r²SCAN predicts that TiCa₃OS₄ in P1̄ has a heat of formation of -2.4 eV/atom.

r²SCAN gives Ag₅Nb₃ in P4/nmm a total magnetic moment per atom of 0.0 μB/atom.

BEEF-vdW gives Ga₂CoCr₃ in P4/mmm a density of 7.65 g/cm3, an energy above the lowest-energy combination of other phases of 70 meV atom⁻¹ and an electronic DOS g(EF) of 0.44 per eV per atom.

r²SCAN gives BiGaO3 in R-3 a computed minimum direct band gap of 3.62 eV.

r²SCAN predicts that WZrO₄ in C2/m has a mean atomic volume of 12 Å3/atom.

r²SCAN gives the TiHfLa₃LiO₉(0 0 1) surface in P2₁/c a surface energy of 1.3 J m-2.

r²SCAN predicts that Cu2Zn2O3 in C2 has a mean atomic volume of 12 Å3/atom.

HSE06 predicts that α-antimony trioxide has a computed minimum direct band gap of 4.51 eV. Measurements on Sb2O3 (Pccn) find a band gap of 3.32 eV (powder, UV-Vis diffuse reflectance).

HSE06 gives orthorhombic zirconium(IV) nitride a computed minimum direct band gap of 1.98 eV. As measured, Zr3N4 (cubic (c-Zr3N4), I-43d) has a band gap of 1.6 eV.

r²SCAN+U gives CrCoLi₂O₄ in R3̄m a heat of formation of -2.0 eV/atom.

r²SCAN predicts that the HgLiNaO₂(1 0 1) surface in P4/nmm has a surface energy of 0.2 J m-2.

r²SCAN predicts that NiMn₃Y₂ in P6₃/mmc has a mean atomic volume of 18 Å3/atom.

r²SCAN predicts that BeZnSi₂N₄ in I4̄ has a heat of formation of -1.1 eV/atom.

r²SCAN predicts that Co₅Mo₆Si₇ in Ama2 has a mean atomic volume of 12 Å3/atom.

r²SCAN+rVV10 gives WRh₂O₇ in Pc a density of 7.66 g/cm3, an energy above the lowest-energy combination of other phases of 44 meV atom⁻¹, an energy of cohesion of 5.49 eV/atom and an electronic DOS g(EF) of 0.22 per eV per atom.

r²SCAN predicts that Ti17CrAl6 in Amm2 has a bulk modulus B0 of 111 GPa.

r²SCAN+rVV10 predicts that the (11-1) surface of HgCdO2 in C2/m has a surface energy of 0.6 J m-2.

r²SCAN predicts that SnNbSb in Fmmm has a bulk modulus B0 of 113 GPa.

r²SCAN+rVV10 predicts that Pd2Se3 in P-31m (no spin) has a density of 7.31 g/cm3, an energy of cohesion of 3.69 eV/atom and an electronic DOS g(EF) of 0.378 per eV per atom.

r²SCAN+rVV10 predicts that HfGaF₇ in P1̄ has a density of 5.96 g/cm3, an energy above the lowest-energy combination of other phases of 16 meV atom⁻¹ and an energy of cohesion of 5.35 eV/atom.

r²SCAN+U+rVV10 gives ScFeSb₂O₆ in P2₁/c a mean atomic volume of 14 Å3/atom.

r²SCAN+U gives NiZnCuO₃ in P1̄ a max. atomic moment of 1.68 Bohr magnetons, a saturation magnetization of 0.00 T and an energetic preference for ferromagnetism over the lowest-lying alternative ordering of -16 meV per magnetic atom.

PBEsol gives Al₄CuFe₃ in I4/mmm a max. atomic moment of 0.66 Bohr magnetons, a saturation magnetization of 0.08 T and a magnitude of the spin polarisation P at the Fermi energy of 54 %.

r²SCAN gives ZnBe5N4 in Pmmn a mean atomic volume of 8 Å3/atom.

r²SCAN+rVV10 predicts that Cu₂AgPO₄ in P1̄ has a heat of formation of -1.3 eV/atom.

r²SCAN+rVV10 gives AlO₄N in Cmcm a heat of formation of -1.4 eV/atom.

r²SCAN+U gives Fe₂O(SO₄)₂·6H₂O in P1̄ a computed bandgap energy of 3.2 eV.

PBEsol gives the RuFe₃Y₂(011̄2) surface in R3̄m a surface energy of 2.0 J m-2.

r²SCAN+rVV10 gives the AlInZn₂SeS₄(011̄2) surface in R3m a surface energy of 0.6 J m-2.

r²SCAN predicts that Al₄ZnFeMn₉B₁₀ in Amm2 has a total magnetic moment per atom of 0.0 μB/atom.

r²SCAN+U gives ZrTiVO6 in P21/c a heat of formation of -3.2 eV/atom.

r²SCAN+rVV10 gives Nb₂AlScTe₆ in P3m1 (remark: the magnetic order is undecided) a total magnetic moment per atom of 0.0 μB/atom.